Calculated properties

compound; symmetry; method; shear elastic modulus [GPa]; elastic modulus (E) [GPa]; experimental value
Li4Ni3Ti3Nb2O16; #8; r2SCAN+U; 67; 173; -
Er5Ir2O12; #12; r2SCAN meta-GGA; 73; 193; -
C14 ScFe2; P63/mmc; r2SCAN meta-GGA; 55; 142; -
Y4ZnGa3; #44; r2SCAN meta-GGA; 43; 107; -
Sr4V3O10; I4/mmm; r2SCAN meta-GGA; 97; 244; -
SmCo2B2; #139; r2SCAN+rVV10; 108; 264; -
LiAl2NbO6; #146; r2SCAN meta-GGA; 109; 273; -
SmGd3Al4O12; #6; r2SCAN meta-GGA; 123; 307; -
PrGeH; #63; r2SCAN meta-GGA; 47; 117; -
BaZnAsH; P4/nmm; r2SCAN+rVV10; 30; 75; -
In4Se3; #58; DFT (PBEsol); 18; 46; Young's modulus 47 GPa (ultrasonic pulse-echo)
Heusler Fe2TiSn; Fm-3m; r2SCAN meta-GGA; 74; 187; -
V8O; #136; r2SCAN+rVV10; 74; 198; -
Li8Ag; #139; r2SCAN meta-GGA; 7; 19; -
ZrTi2N4; #63; r2SCAN meta-GGA; 167; 413; -
In3CrO6; R-3; r2SCAN+U; 72; 191; -